Calculated properties

## AsGaCl6 (space group R-3)
optB88-vdW results
remark: doubtful
hole effective mass mh* harmonically averaged over directions: 1.524 m0

## ZnGa2S4 (space group Fd-3m)
TASK results
hole effective mass mh* harmonically averaged over directions: 0.687 m0

## CuMnO2 (space group P-1), +1% [100] uniaxial strain
PBEsol results
hole effective mass mh* harmonically averaged over directions: 1.641 m0
largest atomic spin magnetic moment: 3.482 μ_B
E_strain: 0.568 meV atom⁻¹
axial stress under uniaxial loading (tensile positive): 1.813 GPa
experiment: unstrained CuMnO2 (triclinic, magnetically ordered, P-1): ordered moment 3.05 μB (powder, for Mn, earlier neutron diffraction)

## CdTiWO6 (space group P-31c)
OFR2 results
hole effective mass mh* harmonically averaged over directions: 1.046 m0

## HP2-SiS2 (space group P21/c)
PBEsol results
remark: doubtful
hole effective mass mh* harmonically averaged over directions: 1.404 m0

## γ-magnesium dihydride, +1.6% [010] uniaxial strain
r2SCAN+D4 results
hole effective mass mh* harmonically averaged over directions: 1.246 m0
E_strain: 0.533 meV atom⁻¹
axial stress under uniaxial loading (tensile positive): 1.247 GPa

## InAlO3 (space group R3c)
TASK results
hole effective mass mh* harmonically averaged over directions: 2.737 m0

## ordered Ga0.875Al0.125Te0.25Se0.75 (space group P3m1), -1% [1-100] uniaxial strain
r2SCAN+D3(BJ) results
hole effective mass mh* harmonically averaged over directions: 0.354 m0
E_strain: 0.722 meV atom⁻¹
axial stress under uniaxial loading (tensile positive): -0.870 GPa

## Sr2ZrPdO6 (space group Fm-3m)
LDA results
hole effective mass mh* harmonically averaged over directions: 1.933 m0

## rutile tin(IV) oxide (space group P42/mnm), +1.5% isotropic strain within the (100) plane
r2SCAN+rVV10 results
hole effective mass mh* harmonically averaged over directions: 1.483 m0
E_strain: 4.757 meV atom⁻¹
mean in-plane stress (negative in compression): 4.219 GPa

## C4F6 (space group R-3m), 6 GPa
HSE06+D3 results
remark: doubtful
hole effective mass mh* harmonically averaged over directions: 4.462 m0

## C8H9NTe (space group P-1)
PBEsol results
remark: doubtful
hole effective mass mh* harmonically averaged over directions: 4.540 m0

## C8H8N18O8 (space group P-1), +1% biaxial strain in the (001) plane
LDA results
hole effective mass mh* harmonically averaged over directions: 5.514 m0

## ordered La2Hf0.5Zr0.5O5 (space group Amm2)
rSCAN results
remark: doubtful
hole effective mass mh* harmonically averaged over directions: 1.854 m0

## CH4N2Se (space group P4/nmm), at 0.5 GPa
GLLB-SC results
hole effective mass mh* harmonically averaged over directions: 1.952 m0

## C18H12Br4 (space group P-1)
r2SCAN+D3(BJ) results
remark: doubtful
hole effective mass mh* harmonically averaged over directions: 0.554 m0

## C12H8AgN5O3 (space group C2), 1 GPa
r2SCAN+D3(BJ) results
remark: doubtful
hole effective mass mh* harmonically averaged over directions: 3.975 m0

## SnGe5SeTe5 (space group Cm)
PBEsol results
hole effective mass mh* harmonically averaged over directions: 0.132 m0

## ordered Cd0.75Hg0.25S (space group Amm2), (010) plane strained biaxially by +1.5%, remaining dimensions unchanged
PBEsol results
hole effective mass mh* harmonically averaged over directions: 0.245 m0
median ħω of optical transitions: 4.510 eV
E_strain: 4.234 meV atom⁻¹
mean in-plane stress (negative in compression): 1.892 GPa

## Zn3Cd3S5Se (space group P1), lattice parameters set to Mg3Zn3S5Se values
r²SCAN results
hole effective mass mh* harmonically averaged over directions: 0.427 m0

## RuIn3 (space group P42/mnm)
r²SCAN results
hole effective mass mh* harmonically averaged over directions: 0.311 m0

## Ga5BN5P (space group Cm)
r²SCAN results
remark: doubtful: the gap is so narrow that the bands may be inverted
hole effective mass mh* harmonically averaged over directions: 0.380 m0

## C12H4Cl4S4 (space group P21/c), 3 GPa
rVV10 results
remark: doubtful
hole effective mass mh* harmonically averaged over directions: 4.861 m0

## Si2H7NS (space group Cc)
LDA results
remark: doubtful
hole effective mass mh* harmonically averaged over directions: 1.711 m0

## In2AlP2As (space group P3m1), -0.8% isotropic strain within the (0001) plane
PBEsol results
hole effective mass mh* harmonically averaged over directions: 0.152 m0
E_strain: 1.438 meV atom⁻¹
mean in-plane stress (negative in compression): -1.162 GPa

## Pb3Y2MoO9 (space group P-3m1)
r²SCAN results
hole effective mass mh* harmonically averaged over directions: 1.829 m0

## RuN3O3I (space group P63mc)
LAK results
remark: doubtful
hole effective mass mh* harmonically averaged over directions: 3.534 m0

## CdSnGeO5 (space group C2/c)
vdW-DF-cx results
remark: doubtful
hole effective mass mh* harmonically averaged over directions: 3.631 m0

## MoSe2 (molybdenum(IV) selenide) (space group P-6m2)
revTPSS results
hole effective mass mh* harmonically averaged over directions: 1.316 m0
median ħω of optical transitions: 3.804 eV
experiment: MoSe2 (P63/mmc): hole mass 0.6 m_e (monolayer, 80 K, micro-ARPES)

## Zr2SnS6 (space group P-3m1), -3.6% isotropic strain within the (0001) plane
r2SCAN+D3(BJ) results
hole effective mass mh* harmonically averaged over directions: 0.392 m0
E_strain: 33.91 meV atom⁻¹
mean in-plane stress (negative in compression): -6.955 GPa

## La8O8Te3S (space group P4/mmm)
PBEsol results
remark: doubtful
hole effective mass mh* harmonically averaged over directions: 0.565 m0

## BaZrTi2O7 (space group C2)
mBJ results
remark: doubtful
hole effective mass mh* harmonically averaged over directions: 4.463 m0